DFT results

HfWN₂ [P6̄]; SevenNet-l3i5 (machine-learned potential); bulk modulus 267 GPa
Zn6S5Se [P3m1]; PW91; E_f -0.9 eV per atom
ScInSe₂Te, 2D form; HSE06 (remark: doubtful); ionisation energy 6.1 eV
K₅TeCl₃ [P6̄2m]; PBEsol (remark: doubtful: it includes the strain energy of another functional's geometry); E_f -1.4 eV per atom
TiN (titanium nitride) [Fm3̄m], in the HfN lattice; SevenNet-0 (machine-learned potential); bulk modulus 102 GPa; vs observed: unstrained TiN (Fm-3m): bulk modulus 292 GPa
Al₃P₂As [P3̄m1]; PBEsol; atomic volume 17 Å^3/atom
ZnCd₅Te₆ [P31m]; PBEsol+D3 (remark: doubtful: it includes the strain energy of another functional's geometry); E_f -0.3 eV per atom
α-lithium aluminate [R3̄m], biaxially strained by +1.2% in the (0001) plane; SevenNet-l3i5 (machine-learned potential); atomic volume 8 Å^3/atom; vs observed: unstrained LiAlO2 (P41212): volume 10.52 Å³/atom (diffraction)
simple cubic antimony; WC; D(E) averaged from about 0.2 eV below to about 0.2 eV above EF 0.503 states/eV per atom; Fermi velocity averaged over the Fermi surface 15.79 10⁵ m/s
gray arsenic [R3̄m]; PBE+D3(BJ); atomic volume 21 Å^3/atom; vs observed: volume 21.30 Å³/atom (4 K, diffraction)
orthorhombic tridymite (silica) [C222₁]; Tersoff (force field); atomic volume 16 Å^3/atom; vs observed: volume 15.08 Å³/atom (diffraction)
ordered Ta₀.₅Nb₀.₅C [P3m1]; r²SCAN (remark: doubtful: it includes the strain energy of another functional's geometry); E_f -0.6 eV per atom